1. I2S in P42/mnm: MACE-MPA-0+D3(BJ) (machine-learned potential) volume per atom 37 Å^3/atom
2. ordered Hf0.5Ti0.5WSi2 in Pmm2: DFT (r2SCAN) volume per atom 16 Å^3/atom
3. AlIn5P2Sb4 in P3m1: PET-OMAD-S (machine-learned potential) (remark: without LO-TO splitting) ω_max(Γ) 412 1/cm
4. Al3BN6Y2 in Cm, at a pressure of 6 GPa: DFT (PBE) largest Al–ligand distance in the first coordination shell 1.997 angstrom, volume change -4.671 %
5. INSr2 in R-3m: SevenNet-0 (machine-learned potential) volume per atom 28 Å^3/atom [experiment: volume = 26.69 Å³/atom (150 K, diffraction)]
6. gamma-GaSe in R3m, +2% biaxial strain in the (0001) plane, other dimensions held: HSE06@PBE theoretical E_gap 1.2 eV [experiment: unstrained GaSe (R3m): band gap = 2.0 eV]
7. InMo4Se8 in F-43m: DFT (PBEsol) density ρ 6.950 g/cc, mean nearest-neighbour (NN) spacing 2.491 angstrom, lattice constant a 10.26 angstrom, avg. NN distance at the In site (4 neighbors) 2.531 angstrom
8. BiSbSeTe2, 2D slab: DFT (PBE) (remark: doubtful) ionization energy 5.2 eV
9. O4SiW in I-4m2: DFT (PBEsol) (remark: without LO-TO splitting) ω_max(Γ) 819 1/cm
10. WAlN2 in P3m1, +1.5% biaxial strain in the (0001) plane: DFT (PBEsol) mean density of states in a window of roughly ±0.2 eV centred on EF 0.704 states/eV per atom, average Fermi velocity 2.365 10⁵ m/s
11. Ba2SnTiO6 in P4/mmm: DFT (PBEsol) (remark: doubtful) CBM effective mass 0.66 mₑ
12. LuO8Ta2Y in C2: DFT (PBE) ΔHf -3.2 eV atom⁻¹
13. ordered In1.5Ga0.5AsBi in P-4m2, at the lattice parameters of In3GaAs2Sb2: DFT (PBE) (remark: doubtful) isotropic shear modulus μ (Hill approximation) 15.79 GPa, VRH-averaged elastic modulus E 42.85 GPa, C11 67.27 GPa, C12 42.49 GPa, C13 41.12 GPa, C33 66.06 GPa
14. Ba2NbO6Sc in P4/mmm, at the lattice parameters of Sr2ScNbO6: DFT (PBE) theoretical E_gap 0.6 eV
15. AgCdHg2Y4 in R-3m: r2SCAN+SOC mean density of states in a window of roughly ±0.2 eV centred on EF 0.606 states/eV per atom
16. chalcostibite-type CuSbSe2, (010)-plane biaxial strain: -3%: PET-OMAD-S (machine-learned potential) volume per atom 22 Å^3/atom
17. S2Sn in Fd-3m, (001)-plane biaxial strain: -0.5%: DFT (PBE) (remark: doubtful) εs 14 [experiment: unstrained S2Sn (P-3m1): static permittivity = 17.8 (in the basal plane)]
18. C6Ta2VW3 in Cm: DFT (PBEsol) theoretical E_gap 0.0 eV
19. AuHO in Aem2: PBE+D3(BJ) lattice parameter b 6.513 angstrom, cell parameter along the c axis 5.690 angstrom, density ρ 9.363 g/cc, mean nearest-neighbour (NN) spacing 1.360 angstrom, distance from hydrogen to the closest atom in its first coordination shell 0.987 angstrom, largest H–ligand distance in the first coordination shell 0.987 angstrom
20. ordered Ge0.5Si0.5O2 in I-4, (110)-plane biaxial strain: +2.4%: DFT (PBEsol) strain energy 3.190 meV atom⁻¹, mean biaxial stress (tension positive) 1.642 GPa
21. MgNa2O7V2 in P-421m: PBE+U lattice constant a 8.406 angstrom, cell parameter along the c axis 5.224 angstrom
22. MoFe2Al in I4/mmm: LAK (remark: doubtful: it relaxed to a cell whose proportions differ from the given one's by over 8%) theoretical E_gap 0.0 eV
23. NbO4Ti in I-4m2: DFT (r2SCAN) magnetization M 0.1 μB/atom
24. BrInO in Pmmn, +3% [010] uniaxial strain: HSE06@PBE theoretical E_gap 2.9 eV
25. CaCr3Mn4O12 in Im-3: PBE+U lattice constant a 7.498 angstrom
26. ordered Sn0.75Ge0.25O2 in C2/m, -4.5% [100] uniaxial strain: HSE06@PBE theoretical E_gap 2.4 eV
27. ordered Li2TiSi0.5Ge0.5O5 in P-4m2: DFT (PBE) theoretical E_gap 3.5 eV
28. Hg2MgSeTe2 in P3m1, shear strain of +1.5% between the [0001] and [11-20] directions: DFT (PBE) strain energy 0.270 meV atom⁻¹, stress in shear 0.171 GPa
29. TaNbRu2 in P4/mmm, +0.75% biaxial strain in the (001) plane: DFT (PBEsol) (remark: doubtful) strain energy 1.474 meV atom⁻¹
30. Sc4InN5 in Immm, -0.8% biaxial strain in the (010) plane: DFT (PBE) lattice constant a 3.196 angstrom, lattice parameter b 4.571 angstrom, cell parameter along the c axis 15.91 angstrom, density ρ 5.209 g/cc, mean nearest-neighbour (NN) spacing 2.228 angstrom, distance from scandium to the closest atom in its first coordination shell 2.198 angstrom
31. CdSnO3 in C2/m, on the lattice of ZnSnO3: DFT (PBEsol) theoretical minimum direct band gap 1.381 eV [experiment: unstrained CdSnO3 (Pnma): optical gap = 3.0 eV (at an unstated temperature)]
32. hexagonal graphite (C): optB88-vdW C44 8.12 GPa, ν (Hill average) 0.211 [experiment: C44 = 3.9 GPa (graphite, single crystal, basal-plane shear modulus), Poisson's ratio = 0.31 (graphite, polycrystal, 298 K, isotropic graphite, extrapolated to zero porosity)]